K4PbO4 (P-1), at 1 GPa by HSE06@PBE => calculated lowest direct band-gap energy E_dir 3.312 eV
MgZn3S4 (P3m1), +1% (0001) biaxial strain by PBEsol+D3(BJ) => calculated lowest direct band-gap energy E_dir 2.225 eV [experiment: Zn0.75Mg0.25S (alloy, P63mc): band gap 3.95 eV (film, 300 K, optical transmission)]
Zn5Se2Te3 (Cm) by r2SCAN+D4 => calculated lowest direct band-gap energy E_dir 1.589 eV
gamma-tungsten(VI) oxide, +3% (001) biaxial strain by mBJ => calculated lowest direct band-gap energy E_dir 2.220 eV [experiment: unstrained WO3 (P21/c): smallest direct gap 3.5 eV (direct optical gap, photoelectrochemical)]
lead scandium tantalate (Pmm2), lattice parameters set to Ba2ScTaO6 values by DFT-PBE => calculated lowest direct band-gap energy E_dir 2.760 eV
HZO (P-4m2) by GW (G0W0 from PBE) => calculated lowest direct band-gap energy E_dir 5.914 eV
WSTe (P-3m1) by HSE03 => calculated lowest direct band-gap energy E_dir 1.884 eV
BST50 (P4/mmm) by revPBE => calculated lowest direct band-gap energy E_dir 1.982 eV [experiment: BaSrTi2O6 (alloy, Pm-3m): smallest direct gap 3.96 eV (film, optical transmittance)]
MoTeSe (R3m) by hybrid DFT (HSE06) => calculated lowest direct band-gap energy E_dir 1.915 eV
1T-SnSSe by PBE+D3(BJ) (remark: doubtful) => calculated lowest direct band-gap energy E_dir 1.232 eV
Cd2STe (P3m1) by hybrid DFT (HSE06) => calculated lowest direct band-gap energy E_dir 0.844 eV
CdHgTe2 (P-4m2), at 4 GPa by hybrid DFT (HSE06) => calculated lowest direct band-gap energy E_dir 0.875 eV